First-principles data

* ordered Zr$_{0.25}$Ti$_{0.75}$Se$_2$ (No. 115): r2SCAN meta-GGA volume 24.2 Å³ per atom
* zinc-blende GeC: SevenNet-0 (machine-learned potential) volume 12.2 Å³ per atom
* high-temperature V3O5 (C2/c), -1% biaxial strain in the (001) plane: CHGNet 0.3.0 (machine-learned potential) volume 10.7 Å³ per atom [measured: unstrained V3O5 (C2/c): volume 10.17 Å³/atom (diffraction)]
* Rb-Ag-In compound RbAg$_4$In$_6$ (No. 187): SevenNet-l3i5 (machine-learned potential) volume 25.4 Å³ per atom
* LiF (lithium fluoride), +1% isotropic strain within the (001) plane: r2SCAN meta-GGA volume 8.3 Å³ per atom [measured: unstrained LiF (Fm-3m): volume 8.17 Å³/atom (diffraction)]
* VTi$_3$Si$_4$ (vanadium titanium silicide) (No. 47): PET-OMAD-S (machine-learned potential) volume 13.8 Å³ per atom
* NiGe$_2$ (nickel germanide) (No. 64), -2% isotropic strain within the (001) plane: vdW-DF-cx volume 14.7 Å³ per atom
* BaSnGe$_3$O$_9$ (No. 188), P = 4 GPa: DFT (PBEsol) volume 14.8 Å³ per atom [measured: BaSnGe3O9 (P-6c2) at ambient pressure: volume 15.04 Å³/atom (diffraction)]
* CuPt-ordered InGaAs2 (R3m): DFT (PBE) volume 26.8 Å³ per atom
* LaBiAl$_2$O$_6$ (lanthanum bismuth aluminum oxide) (No. 164): r2SCAN meta-GGA volume 13.2 Å³ per atom
* ordered SnSe$_{0.4}$Te$_{0.6}$ (No. 166), uniaxial strain ∥ [0001]: -2.4%: PET-MAD-S 1.6 (machine-learned potential) volume 30.2 Å³ per atom
* Nb-V-Ru compound Nb$_3$V$_3$Ru$_2$ (No. 160): r²SCAN+rVV10 volume 14.9 Å³ per atom
* Sr-Mg compound SrMg$_3$ (No. 194), +1.5% isotropic strain within the (0001) plane: DFT (PBE) volume 30.6 Å³ per atom
* Hf$_2$TiS$_3$Se$_3$ (No. 156), -2.4% isotropic strain within the (0001) plane: PBE+D3(BJ) volume 20.9 Å³ per atom
* ordered Si$_{2.5}$Ge$_{0.5}$C$_2$ (No. 160), P = 2.5 GPa: GFN1-xTB (tight binding) volume 13.4 Å³ per atom
* zinc-blende BP (No. 216): GFN1-xTB (tight binding) volume 12.0 Å³ per atom [measured: volume 11.77 Å³/atom (diffraction)]
* Mn-Co-Ni compound MnCo$_4$Ni$_3$ (No. 115), +1.6% isotropic strain within the (100) plane: MEAM (force field) volume 11.3 Å³ per atom
* ordered In$_{0.5}$Ga$_{0.5}$S$_{0.25}$Se$_{0.75}$ (No. 156), -2% isotropic strain within the (0001) plane: MACE-MPA-0+D3(BJ) (machine-learned potential) volume 26.0 Å³ per atom
* WGeSi (No. 65), +2.4% isotropic strain within the (001) plane: DFT (PBE) volume 15.1 Å³ per atom
* ordered Ba$_{0.5}$Sr$_{0.5}$HfO$_3$ (No. 123): DFT (PBE) volume 14.5 Å³ per atom
* L10 NiFe (No. 123), P = 9 GPa: PET-OMat-S (machine-learned potential) volume 10.2 Å³ per atom [measured: NiFe (P4/mmm) at ambient pressure: volume 11.49 Å³/atom (diffraction)]
* YScAl$_2$O$_6$ (yttrium scandium aluminum oxide) (No. 164): r2SCAN meta-GGA volume 11.1 Å³ per atom
* Au-Ag-In-Sn compound AuAg$_7$InSn (No. 6), uniaxial strain ∥ [001]: +0.8%: DFT (PBEsol) volume 18.2 Å³ per atom
* Y$_3$InN$_4$ (yttrium indium nitride) (No. 65): DFT (PBEsol) volume 13.9 Å³ per atom
* Ti$_3$VO$_8$ (titanium vanadium oxide) (No. 71), uniaxial strain ∥ [010]: +1%: CHGNet 0.3.0 (machine-learned potential) volume 10.7 Å³ per atom
* chalcopyrite-type ZnGeP$_2$, uniaxial strain ∥ [001]: +1.5%: PET-OMat-S (machine-learned potential) volume 20.6 Å³ per atom [measured: unstrained ZnGeP2 (I-42d): volume 20.05 Å³/atom (diffraction)]
* ordered CuGaS$_{1.5}$Se$_{0.5}$ (No. 5): PET-OMat-S (machine-learned potential) volume 19.9 Å³ per atom
* InAl7 (P4/mmm): optB86b-vdW volume 17.7 Å³ per atom
* W$_3$HfSi$_5$ (tungsten hafnium silicide) (No. 8): optB88-vdW volume 15.2 Å³ per atom
* CoAg (P3m1), no spin: DFT (PBEsol) volume 13.4 Å³ per atom
* ordered Sn$_{0.25}$Ge$_{0.25}$Si$_{0.5}$O$_2$ (No. 1), uniaxial strain ∥ [001]: +1.5%: PET-OMAD-S (machine-learned potential) volume 18.0 Å³ per atom
* IrRh2Sn (I4/mmm), +1.2% uniaxial strain along [001]: DFT (PBEsol) volume 15.1 Å³ per atom